{"compound": "Cs₂CoF₅", "space_group": "#123", "method": "r2SCAN", "lattice constant a [Å]": 6.521, "lattice constant c [Å]": 4.027, "density [g/cm³]": 4.070, "mean distance to the nearest neighbour [Å]": 2.205}
{"compound": "NbTe2", "space_group": "P-6m2", "system": "-3% uniaxial strain along [1-100]", "method": "r²SCAN+D3(BJ)", "lattice constant a [Å]": 3.614, "lattice constant c [Å]": 27.34, "density [g/cm³]": 7.339, "mean distance to the nearest neighbour [Å]": 2.772, "shortest distance from Te to its first shell of neighbours [Å]": 2.766, "longest distance from Te to its first shell of neighbours [Å]": 2.804, "expt.": "unstrained NbTe2 (C2/m): density = 7.62 g/cm³"}
{"compound": "C₆H₁₈Cr₂N₁₂", "space_group": "#148", "method": "r²SCAN+rVV10", "lattice constant a [Å]": 11.06, "lattice constant c [Å]": 10.77, "density [g/cm³]": 1.583, "mean distance to the nearest neighbour [Å]": 1.121, "shortest distance from C to its first shell of neighbours [Å]": 1.163, "longest distance from C to its first shell of neighbours [Å]": 1.163}
{"compound": "ordered Cd₀.₅Zn₀.₅S", "space_group": "#115", "system": "(110) in-plane biaxial strain of +1.6%", "method": "PBEsol", "lattice constant a [Å]": 3.920, "lattice constant c [Å]": 11.50, "density [g/cm³]": 4.548, "mean distance to the nearest neighbour [Å]": 2.411, "shortest distance from Cd to its first shell of neighbours [Å]": 2.516, "longest distance from Cd to its first shell of neighbours [Å]": 2.520}
{"compound": "La₄IrSeS₂", "space_group": "#10", "system": "+1.2% uniaxial deformation along [001]", "method": "r2SCAN", "lattice constant a [Å]": 7.371, "lattice constant b [Å]": 4.160, "lattice constant c [Å]": 7.564, "density [g/cm³]": 6.805, "mean distance to the nearest neighbour [Å]": 2.926, "shortest distance from La to its first shell of neighbours [Å]": 2.851}
{"compound": "Sr₂Fe₂O₅", "space_group": "#57", "method": "r2SCAN", "lattice constant a [Å]": 5.426, "lattice constant b [Å]": 11.17, "lattice constant c [Å]": 16.01, "density [g/cm³]": 5.023, "mean distance to the nearest neighbour [Å]": 2.026, "shortest distance from O to its first shell of neighbours [Å]": 1.867, "expt.": "a = 5.551 Å (single crystal, 295 K, single-crystal synchrotron X-ray diffraction, on the paper's own axes)"}
{"compound": "Y₃SiN", "space_group": "#63", "system": "(001) in-plane biaxial strain of +0.5%", "method": "r2SCAN", "lattice constant a [Å]": 3.736, "lattice constant b [Å]": 12.25, "lattice constant c [Å]": 9.241, "density [g/cm³]": 4.850, "mean distance to the nearest neighbour [Å]": 2.549, "shortest distance from Y to its first shell of neighbours [Å]": 2.420}
{"compound": "Mg2Pb5S5Se2", "space_group": "R3m", "method": "r2SCAN", "lattice constant a [Å]": 4.098, "lattice constant c [Å]": 71.71, "density [g/cm³]": 6.701, "mean distance to the nearest neighbour [Å]": 2.888}
{"compound": "Li₃NbS₂Se₂", "space_group": "#35", "method": "HSE06", "lattice constant a [Å]": 8.510, "lattice constant b [Å]": 8.941, "lattice constant c [Å]": 6.174, "density [g/cm³]": 2.374, "mean distance to the nearest neighbour [Å]": 2.384}
{"compound": "W₂RuCo₅", "space_group": "#38", "system": "-3% uniaxial deformation along [010]", "method": "r2SCAN", "lattice constant a [Å]": 4.137, "lattice constant b [Å]": 4.990, "lattice constant c [Å]": 8.997, "density [g/cm³]": 13.65, "mean distance to the nearest neighbour [Å]": 2.472, "shortest distance from W to its first shell of neighbours [Å]": 2.495}
{"compound": "C₃₈H₄₀Cl₆N₆O₂S₂", "space_group": "#2", "system": "under 2 GPa", "method": "rVV10", "lattice constant a [Å]": 7.831, "lattice constant b [Å]": 9.307, "lattice constant c [Å]": 13.56, "density [g/cm³]": 1.651, "mean distance to the nearest neighbour [Å]": 1.203, "shortest distance from N to its first shell of neighbours [Å]": 1.166, "expt.": "C38H40Cl6N6O2S2 (P-1): a = 8.365, b = 10.028, c = 14.09 Å (single crystal, 173 K, single-crystal X-ray diffraction, on the paper's own axes)"}
{"compound": "In2Al5P6As", "space_group": "R3m", "method": "HSE06", "lattice constant a [Å]": 3.974, "lattice constant c [Å]": 68.20, "density [g/cm³]": 3.340, "mean distance to the nearest neighbour [Å]": 2.391, "shortest distance from As to its first shell of neighbours [Å]": 2.441, "longest distance from As to its first shell of neighbours [Å]": 2.626}
{"compound": "HfTi2Te6", "space_group": "P-31m", "method": "r²SCAN+D3(BJ)", "lattice constant a [Å]": 6.668, "lattice constant c [Å]": 6.597, "density [g/cm³]": 6.797, "mean distance to the nearest neighbour [Å]": 2.789, "shortest distance from Hf to its first shell of neighbours [Å]": 2.846, "longest distance from Hf to its first shell of neighbours [Å]": 2.846}
{"compound": "MgC₂ (magnesium dicarbide)", "space_group": "#136", "system": "(110) in-plane biaxial strain of +1.5%", "method": "HSE06", "lattice constant a [Å]": 3.947, "lattice constant c [Å]": 5.016, "density [g/cm³]": 2.054, "mean distance to the nearest neighbour [Å]": 1.553, "shortest distance from C to its first shell of neighbours [Å]": 1.244, "longest distance from C to its first shell of neighbours [Å]": 1.248, "expt.": "unstrained MgC2 (P42/mnm): a = 3.934, c = 5.021 Å (powder, diffraction); unstrained MgC2 (tetragonal, P42/mnm): density = 2.07 g/cm³"}
{"compound": "IrPtGe₂Si₂", "space_group": "#166", "system": "(0001) in-plane biaxial strain of -1.2%", "method": "r2SCAN", "lattice constant a [Å]": 4.065, "lattice constant c [Å]": 20.68, "density [g/cm³]": 9.913, "mean distance to the nearest neighbour [Å]": 2.515, "shortest distance from Ge to its first shell of neighbours [Å]": 2.509, "longest distance from Ge to its first shell of neighbours [Å]": 2.557}
{"compound": "In₃Se₄", "space_group": "#166", "system": "under 3 GPa", "method": "r²SCAN+D3(BJ)", "lattice constant a [Å]": 3.945, "lattice constant c [Å]": 36.90, "density [g/cm³]": 6.615, "mean distance to the nearest neighbour [Å]": 2.698, "shortest distance from In to its first shell of neighbours [Å]": 2.625, "longest distance from In to its first shell of neighbours [Å]": 2.795, "expt.": "In3Se4 (layered rhombohedral, R-3m) at ambient pressure: a = 3.964, c = 39.59 Å"}
{"compound": "AsTe", "space_group": "#15", "system": "under 3 GPa", "method": "r²SCAN+D3(BJ)", "lattice constant a [Å]": 10.17, "lattice constant b [Å]": 9.095, "lattice constant c [Å]": 9.614, "density [g/cm³]": 6.220, "mean distance to the nearest neighbour [Å]": 2.574, "mean distance from the Te site to its 2 nearest neighbours [Å]": 2.631}
{"compound": "SrCuO₂", "space_group": "#63", "method": "r2SCAN", "lattice constant a [Å]": 3.599, "lattice constant b [Å]": 16.20, "lattice constant c [Å]": 3.930, "density [g/cm³]": 5.309, "mean distance to the nearest neighbour [Å]": 2.043, "shortest distance from Sr to its first shell of neighbours [Å]": 2.488, "expt.": "a = 3.57, b = 16.32, c = 3.91 Å (300 K, on the paper's own axes), density = 5.32 g/cm³ (single crystal, X-ray density)"}
{"compound": "Cd₃MnS₃Se", "space_group": "#38", "method": "PBEsol", "lattice constant a [Å]": 4.120, "lattice constant b [Å]": 8.223, "lattice constant c [Å]": 11.61, "density [g/cm³]": 4.792, "mean distance to the nearest neighbour [Å]": 2.480, "shortest distance from S to its first shell of neighbours [Å]": 2.406}
{"compound": "InGa₃PBi₃", "space_group": "#25", "method": "r2SCAN", "lattice constant a [Å]": 4.362, "lattice constant b [Å]": 8.882, "lattice constant c [Å]": 6.207, "density [g/cm³]": 6.779, "mean distance to the nearest neighbour [Å]": 2.608}
{"compound": "Pt5Se6Te4", "space_group": "P-3m1", "system": "-0.75% uniaxial strain along [1-100]", "method": "r²SCAN+D3(BJ)", "lattice constant a [Å]": 3.850, "lattice constant c [Å]": 25.82, "density [g/cm³]": 9.771, "mean distance to the nearest neighbour [Å]": 2.582, "shortest distance from Se to its first shell of neighbours [Å]": 2.539, "longest distance from Se to its first shell of neighbours [Å]": 2.575}
{"compound": "CaSrTi₂O₆", "space_group": "#121", "system": "under 4 GPa", "method": "r2SCAN", "lattice constant a [Å]": 5.401, "lattice constant c [Å]": 7.803, "density [g/cm³]": 4.661, "mean distance to the nearest neighbour [Å]": 2.055}
{"compound": "CsLaSTe", "space_group": "#160", "system": "(0001) in-plane biaxial strain of -1.2%", "method": "HSE06", "lattice constant a [Å]": 4.462, "lattice constant c [Å]": 25.78, "density [g/cm³]": 4.834, "mean distance to the nearest neighbour [Å]": 3.178, "shortest distance from La to its first shell of neighbours [Å]": 2.930, "longest distance from La to its first shell of neighbours [Å]": 3.215}
{"compound": "cubic Mn3Ga", "space_group": "Fm-3m", "system": "at 6 GPa", "method": "PBEsol", "lattice constant a [Å]": 5.665, "density [g/cm³]": 8.568, "mean distance to the nearest neighbour [Å]": 2.453, "shortest distance from Ga to its first shell of neighbours [Å]": 2.453, "longest distance from Ga to its first shell of neighbours [Å]": 2.453, "change in volume [%]": -3.078, "expt.": "Mn3Ga (D0_3, Fm-3m): a = 5.91 Å (cubic, out-of-plane parameter, film on V (001)); Mn3Ga (tetragonal, I4/mmm) at ambient pressure: density = 7184 kg/m³ (300 K, from X-ray cell)"}
{"compound": "ordered In₀.₂Sc₀.₈N", "space_group": "#87", "system": "(001) in-plane biaxial strain of +0.75%", "method": "r2SCAN", "lattice constant a [Å]": 7.241, "lattice constant c [Å]": 4.514, "density [g/cm³]": 5.117, "mean distance to the nearest neighbour [Å]": 2.224, "shortest distance from In to its first shell of neighbours [Å]": 2.257, "longest distance from In to its first shell of neighbours [Å]": 2.364}
{"compound": "FePO₄ (ferric orthophosphate)", "space_group": "#88", "system": "under 6 GPa", "method": "r2SCAN", "lattice constant a [Å]": 4.453, "lattice constant c [Å]": 10.79, "density [g/cm³]": 4.683, "mean distance to the nearest neighbour [Å]": 1.626, "expt.": "FePO4 (α, P3121) at ambient pressure: density = 3.05 g/cm³ (298 K, average of five determinations, crystal structure)"}
{"compound": "In₂GaTe₂S", "space_group": "#99", "method": "r²SCAN+D3(BJ)", "lattice constant a [Å]": 3.694, "lattice constant c [Å]": 12.53, "density [g/cm³]": 5.697, "mean distance to the nearest neighbour [Å]": 2.833, "shortest distance from Te to its first shell of neighbours [Å]": 2.835, "longest distance from Te to its first shell of neighbours [Å]": 3.041}
{"compound": "Na3TaS4", "space_group": "I-42m", "method": "HSE06", "lattice constant a [Å]": 6.194, "lattice constant c [Å]": 11.86, "density [g/cm³]": 2.760, "mean distance to the nearest neighbour [Å]": 2.467}
{"compound": "BaAg₂SiSe₄", "space_group": "#121", "method": "HSE06", "lattice constant a [Å]": 7.093, "lattice constant c [Å]": 8.408, "density [g/cm³]": 5.473, "mean distance to the nearest neighbour [Å]": 2.522, "expt.": "a = 7.066, c = 8.233 Å (tetragonal), density = 5.631 g/cm³ (tetragonal, calculated from X-ray cell)"}
{"compound": "ordered Hf₀.₂₅Ti₀.₇₅Se₂", "space_group": "#12", "system": "(001) in-plane biaxial strain of +1.5%", "method": "r2SCAN", "lattice constant a [Å]": 11.76, "lattice constant b [Å]": 7.376, "lattice constant c [Å]": 6.407, "density [g/cm³]": 5.699, "mean distance to the nearest neighbour [Å]": 2.532, "shortest distance from Se to its first shell of neighbours [Å]": 2.521}
{"compound": "gamma-gallium monoselenide", "space_group": "#160", "system": "under 4.5 GPa", "method": "HSE06+D3", "lattice constant a [Å]": 3.678, "lattice constant c [Å]": 22.73, "density [g/cm³]": 5.564, "mean distance to the nearest neighbour [Å]": 2.413, "shortest distance from Se to its first shell of neighbours [Å]": 2.420, "longest distance from Se to its first shell of neighbours [Å]": 2.422, "expt.": "GaSe (hexagonal, c = 23.86 polytype, R3m) at ambient pressure: a = 3.74, c = 23.86 Å; GaSe (phase not stated) at ambient pressure: density = 5.03 g/cm³ (298 K)"}
{"compound": "orthorhombic lanthanum titanium trioxide", "method": "r2SCAN", "lattice constant a [Å]": 5.611, "lattice constant b [Å]": 7.892, "lattice constant c [Å]": 5.562, "density [g/cm³]": 6.332, "mean distance to the nearest neighbour [Å]": 2.102, "shortest distance from La to its first shell of neighbours [Å]": 2.471, "expt.": "a = 5.644, b = 5.588, c = 7.901 Å (orthorhombic perovskite, GdFeO3-type, 8 K, Pbnm setting, high-resolution neutron powder diffraction, on the paper's own axes)"}